GaSe0.625S0.375 in P63/mmc, random alloy by HSE06 → calculated band gap with spin-orbit coupling 2.08 eV, calculated least direct gap 2.20 eV, calculated gap bowing -0.01 eV
In0.75Ga0.25N in P63mc, hexagonal, random alloy by HSE06 → calculated band gap with spin-orbit coupling 1.11 eV, calculated gap bowing 1.02 eV
PuGa2 in P6/mmm, hexagonal by r2SCAN → calculated band gap with spin-orbit coupling 0.00 eV
Cd0.114Mg0.886Se in F-43m, cubic, random alloy by HSE06 → calculated band gap with spin-orbit coupling 3.21 eV, calculated gap bowing 0.95 eV
NbCoRuPt in Pmmm by r2SCAN → calculated band gap with spin-orbit coupling 0.00 eV
Cd0.125Zn0.875GeP2 in I-42d, random alloy by HSE06 → calculated band gap with spin-orbit coupling 1.89 eV, calculated least direct gap 2.12 eV, calculated gap bowing 0.15 eV
Al3.778B0.222C3 in R-3m, rhombohedral, random alloy by HSE06 → calculated band gap with spin-orbit coupling 2.22 eV, least direct gap at the points calculated 2.96 eV, calculated gap bowing -1.69 eV
Sr0.1Ca0.9WO4 in I41/a, random alloy by HSE06 → calculated band gap with spin-orbit coupling 5.70 eV, calculated gap bowing 0.07 eV
AuSe2Br in Cm, monoclinic by r²SCAN+rVV10 → calculated band gap with spin-orbit coupling 0.00 eV
Ca0.369Mg0.631O in Fm-3m, random alloy by HSE06 → calculated band gap with spin-orbit coupling 5.88 eV, calculated gap bowing 2.44 eV
YInO3 in Ia-3, cubic, random alloy by HSE06 → calculated band gap with spin-orbit coupling 3.82 eV; vs experimental value: undoped YInO3 (P63cm): band gap 3.8 eV (powder, diffuse reflectance edge)
ZnSiAs0.219P1.781 in I-42d, tetragonal, random alloy by HSE06 → calculated band gap with spin-orbit coupling 1.91 eV, calculated gap bowing 0.42 eV